Simulation summary

Within r2SCAN, the Nb-Ni-Ir compound NbNi2Ir [Cmcm] is found to have a calculated band gap of 0.00 eV.
the silver bismuth fluoride AgBiF4 [I41/amd] was studied in r2SCAN+rVV10, where its shear modulus equals 23 GPa and its Young's modulus equals 64 GPa.
A N_i center in La-Co compound La3Co [Pnma] was studied in r2SCAN, where its binding energy of one added N atom equals 2.89 eV, its volume that one added N atom takes up equals -3.2 Å³ and its change of the cell's net moment with one N atom added equals -0.89 μB.
Within r2SCAN, the zirconium rhodium boride ZrRh3B [Pm-3m] is found to have a shear modulus of 106 GPa and a Young's modulus of 276 GPa.
Within the study of a defect (r2SCAN, against HSE06's band edges), a Sn_N center in magnesium zinc nitride Mg8ZnN6 [P63/mcm] is found to have a defect's formation energy in mid-gap, under the growth that favours it of 5.19 eV.
Within r2SCAN+rVV10, a (110)-oriented surface of Sn7CoZn8Ag16Te8S24 [Cm] is found to have a surface energy of 0.61 J/m2.
Within RPBE, a (112)-oriented surface of Ba-Rh-Sn compound BaRhSn4 [Cmcm] is found to have a surface energy of 0.40 J/m2.
Within r2SCAN, TiS3 [P21/m] is found to have a distance from the electrons' edge to the other spin's of 0.00 eV, an electrons' distance to the next band at their edge of 0.57 eV, a holes' least distance to the next band, among the states near their edge of 0.01 eV, a hole mass in the lightest direction of 0.41 mₑ, a hole mass in the heaviest direction of 17.26 mₑ and a distance from the holes' edge to the other spin's of 0.00 eV. In experiments on it, the hole mass is 0.37 m_e (along a, nano-ARPES).
As3Te2Se [P-3m1] was studied in r2SCAN+D4, where its energy of formation equals 0.02 eV/atom.
Al8In9Ag18BO36 [P-3m1] was studied in r2SCANh, where its volume equals 12.6 Å³/atom.
Within HSE06, the strontium phosphide Sr3P4 [Fdd2] is found to have a calculated least direct gap of 1.70 eV and a calculated band gap with spin-orbit coupling of 1.49 eV.
the La-Mg-Al compound LaMg8Al4 [I4/mmm] was studied in r2SCAN, where its mean energy of a set of vacancies equals 0.86 eV.
Within r2SCAN+rVV10, the Co-Ni compound CoNi8 [I4/mmm] is found to have a net moment of 0.87 μB/atom.
Within r2SCAN+rVV10, the (101) surface of TlCuTe [P4/nmm] (remark: perhaps lowered by a distortion) is found to have a surface energy of 0.25 J/m2.
the Y-Au-Al compound Y2Au3Al5 [Ibam] was studied in r2SCAN, where its bulk modulus equals 107 GPa.
Within HSE06, the indium aluminum phosphide In3AlP4 [P-43m] is found to have a calculated least direct gap of 2.02 eV, a density of 4.24 g/cm³ and an energy above competing phases of 11 meV/atom. In the lab, In3AlP4 (alloy, P63mc) shows a band gap of 2.05 eV (nanostructure, 300 K, cathodoluminescence).